SnSb, (001) film, about 9 Å thick, with Y for the outermost Sn / GGA-PBE / N(E) within ~0.2 eV of E_F 0.315 states/eV per atom
LaNbO4 [I41/a] / GGA-PBE / calculated band-gap energy 4.1 eV [experiment: LaNbO4 (monoclinic fergusonite, C2/c): band gap = 4.35 eV (powder, UV-vis diffuse reflectance)]
TaIrSi [Pnma], Ga_Si, 25% Ga-doped / GGA-PBEsol / N(E) within ~0.4 eV of E_F 0.406 states/eV per atom
Ta2W2Mo [R3m], Ag_Mo, 1 out of 7 / r²SCAN / N(E) within ~0.4 eV of E_F 0.568 states/eV per atom
Ti2ZrCN2 [I4mm], (110) surface plane, 4.4 Å thin film / DFT-LDA / N(E) within ~0.2 eV of E_F 0.478 states/eV per atom
aluminum antimonide, (110) surface plane, 10.9 Å thin film / GGA-PBEsol / surface energy γ 0.6 J/m²
tetragonal hafnia, (100) surface plane, 12.4 Å thin film / GGA-PBE (remark: doubtful: it includes the strain energy of another functional's geometry) / surface energy γ 1.2 J/m²
WRu3 [P63/mmc] / DFT-LDA / N(E) within ~0.2 eV of E_F 1.007 states/eV per atom